revTPSS run on hexagonal indium(III) nitride finished: formation energy per atom = 0.09 eV per atom [observed: formation enthalpy -4.2 kcal/mol (298 K)]
DFT (r2SCAN) run on rock salt strontium selenide (Fm-3m, #225) finished: formation energy per atom = -2.38 eV per atom [observed: formation enthalpy -385.8 kJ/mol, or -1.999 eV/atom (298 K)]
DFT (r2SCAN) run on C14 YOs2 (P63/mmc) finished: cohesive energy E_coh = 7.07 eV per atom
revPBE run on γ-cuprous iodide (F-43m, #216) finished: B_0 = 33 GPa [observed: bulk modulus 36.6 GPa (powder, high-pressure neutron diffraction)]
LAK run on zirconium dodecaboride (ZrB12) (Fm-3m, #225) finished: B_0 = 240 GPa [observed: bulk modulus 234 GPa (from elastic constants measured at low temperature)]
vdW-DF-cx run on gamma′-trinickel aluminide finished: c33 = 268 GPa, c44 = 141 GPa, c66 = 141 GPa [observed: C44 125 GPa (L1_2, single crystal, 298 K)]
DFT (r2SCAN) run on orthorhombic CaCl2 (Pnnm) finished: cell volume per atom = 28.1 Å3/atom [observed: volume 28.09 Å³/atom (diffraction)]
B3LYP run on Ba4Cu3Ge20 (Pm-3n, #223) finished: unit cell dimension a = 10.922 angstrom [observed: a = 10.676 Å (diffraction)]
revPBE+D3 run on B2 YIr (Pm-3m) finished: formation energy per atom = -0.77 eV per atom [observed: formation enthalpy -132 kJ/mol (powder, direct synthesis calorimetry at 1473 K)]
DFT (PBEsol) run on SrIn2As2 (P63/mmc) finished: unit cell dimension a = 4.227 angstrom, c = 17.991 angstrom [observed: a = 4.222, c = 18.11 Å (hexagonal EuIn2P2 type, single crystal, 200 K, single-crystal X-ray diffraction)]
PET-OMat (a learned potential that was trained on PBE), at its own relaxed structure and not DFT's run on monoclinic chromium monosulfide (remark: in space group P6_3/mmc) finished: cell volume per atom = 14.9 Å3/atom [observed: CrS (P63/mmc): volume 14.81 Å³/atom (diffraction)]
hybrid DFT (HSE06) run on hexagonal yttrium orthoaluminate finished: calculated bandgap = 5.37 eV